Simulation summary

formula & symmetry & functional & calculated VBM–CBM gap [eV] & experiment \\
\hline
tetragonal CsAu$_{2}$Zn$_{2}$ & I4/mmm & r2SCAN+rVV10 & 0.00 & - \\
cubic Ni$_{2}$NbAl & Fm$\bar{3}$m & r²SCAN & 0.00 & band gap 0 eV (a metal, no gap) \\